1. Ag2 Al1 Ba2 (Immm): PET-OMAD-S (machine-learned potential) lowest zone-center optical phonon frequency (negative if imaginary) 61.96 cm-1
2. Cu3Au-type MnNi3, +0.8% (001) biaxial strain: MACE-MPA-0 (machine-learned potential) lowest zone-center optical phonon frequency (negative if imaginary) 186.5 cm-1
3. Br2 Cl1 Tl3 (Immm): PBEsol lowest zone-center optical phonon frequency (negative if imaginary) 24.88 cm-1, direction-averaged optical dielectric constant 5.146, direction-averaged n(0) 2.268
4. Ge1 O8 Zr3 (I-42m), +2% (110) biaxial strain, out-of-plane dimension fixed: r²SCAN lowest zone-center optical phonon frequency (negative if imaginary) 111.8 cm-1, direction-averaged optical dielectric constant 4.802, direction-averaged n(0) 2.191
5. Al1 B2 (P6/mmm), +1% [0001] uniaxial strain: r²SCAN lowest zone-center optical phonon frequency (negative if imaginary) 291.4 cm-1
6. Li3CuCl4 (I-42m): r²SCAN lowest zone-center optical phonon frequency (negative if imaginary) 71.46 cm-1, direction-averaged optical dielectric constant 2.766, direction-averaged n(0) 1.663, linear birefringence (e-ray index minus o-ray index) -0.002
7. Te1 Zn1 (F-43m), [001]–[110] shear strain: +2.25%: r²SCAN lowest zone-center optical phonon frequency (negative if imaginary) 173.8 cm-1, direction-averaged optical dielectric constant 7.857, direction-averaged n(0) 2.803 [measured: unstrained Te1 Zn1 (F-43m): electronic permittivity = 7.28; unstrained Te1 Zn1 (cubic, F-43m): refractive index = 2.99 (at 633 nm)]
8. Al1 As1 B5 P5 (Pm): PET-OMat-S (machine-learned potential) lowest zone-center optical phonon frequency (negative if imaginary) 81.48 cm-1
9. Ac1 La1 S2 Se2 Tl2 (P2/m): r²SCAN lowest zone-center optical phonon frequency (negative if imaginary) 18.50 cm-1, direction-averaged optical dielectric constant 6.370, direction-averaged n(0) 2.524
10. HfTaInAl (P4mm): HSE06 lowest zone-center optical phonon frequency (negative if imaginary) 88.69 cm-1
11. Cl1 F3 H2 Na2 (Pm): HSE06 lowest zone-center optical phonon frequency (negative if imaginary) 58.86 cm-1
12. H1 Rb1 Sn1 (P21/m), at the lattice parameters of KSnH: r²SCAN lowest zone-center optical phonon frequency (negative if imaginary) 66.00 cm-1